Cs2NaAsO4 (P21/m): theory against experiment

Volume. In the lab it is 19.27 Å³/atom (diffraction). Calculations give 19.29 Å³/atom with r²SCAN and 20.33 Å³/atom with PBE.